monoclinic K<sub>2</sub>O<sub>7</sub>Se<sub>2</sub> (C2/c) was studied in r2SCAN+rVV10, where its bulk modulus equals 31 GPa.
CsAgSe4 (P212121) was studied in r2SCAN+rVV10, where its bulk modulus equals 18 GPa.
FeB12S11O54 (P1) was studied in r2SCAN+rVV10, where its bulk modulus equals 41 GPa.
Within r2SCAN, tetragonal BaHg<sub>9</sub>Mg<sub>2</sub> (I4<sub>1</sub>/amd) is found to have a bulk modulus of 42 GPa.
Within r2SCAN, ThAs (Fm-3m) is found to have a bulk modulus of 106 GPa. Measurements on it find a bulk modulus of 118 GPa (high-pressure X-ray diffraction).
tetragonal KLiO (P4/nmm) was studied in r2SCAN+rVV10, where its bulk modulus equals 50 GPa.
Within r2SCAN, tetragonal OsTa<sub>8</sub> (I4/mmm) is found to have a bulk modulus of 224 GPa.
Within r2SCAN, ScAl2Si (P4/mmm) is found to have a bulk modulus of 92 GPa.
Within r2SCAN, triclinic AgGe<sub>2</sub>O<sub>48</sub>Si<sub>21</sub> (P1) is found to have a bulk modulus of 39 GPa.
Within r2SCAN+rVV10, HoRuGa₃ (Pm-3m, no. 221) is found to have a bulk modulus of 128 GPa.
monoclinic Ag<sub>2</sub>Ba<sub>3</sub>S<sub>4</sub> (C2/c) was studied in r2SCAN, where its bulk modulus equals 46 GPa.
Within r2SCAN, monoclinic O<sub>7</sub>Sc<sub>2</sub>Ti<sub>2</sub> (C2/m) is found to have a bulk modulus of 168 GPa.
monoclinic Ba<sub>2</sub>O<sub>3</sub>Pb (P2<sub>1</sub>/c) was studied in r2SCAN, where its bulk modulus equals 52 GPa.
orthorhombic STlZr<sub>3</sub> (Cmcm) was studied in r2SCAN+rVV10, where its bulk modulus equals 123 GPa.
rhombohedral Sn<sub>3</sub>Sr (R-3m) was studied in r2SCAN+rVV10, where its bulk modulus equals 38 GPa.
Within r2SCAN, SmPtGe₂ (Immm, no. 71) is found to have a bulk modulus of 121 GPa.
monoclinic Hf<sub>5</sub>N<sub>6</sub>Na (C2/m) was studied in r2SCAN, where its bulk modulus equals 244 GPa.
Within r2SCAN, tetragonal Ba<sub>3</sub>In<sub>2</sub>O<sub>6</sub> (I4/mmm) is found to have a bulk modulus of 100 GPa.
diamond-cubic germanium was studied in LDA, where its bulk modulus equals 72 GPa. Experiment gives Ge (Fd-3m) a bulk modulus of 77 GPa (diamond structure, single crystal).
cubic Cr<sub>2</sub>CuSe<sub>4</sub> (Fd-3m) was studied in r2SCAN, where its bulk modulus equals 80 GPa. As measured, it has a bulk modulus of 82 GPa (powder, 300 K, diamond-cell X-ray diffraction in helium).
Within r2SCAN+rVV10, SrV4O9 (P4/n) is found to have a bulk modulus of 54 GPa.
L12 FePt<sub>3</sub> was studied in r2SCAN, where its bulk modulus equals 250 GPa.
tetragonal ordered Mg<sub>0.2</sub>Cd<sub>0.8</sub>Te (I-4m2) was studied in r2SCAN, where its bulk modulus equals 39 GPa.
monoclinic Br<sub>2</sub>F<sub>2</sub>Si (C2/c) was studied in r2SCAN+rVV10, where its bulk modulus equals 8 GPa.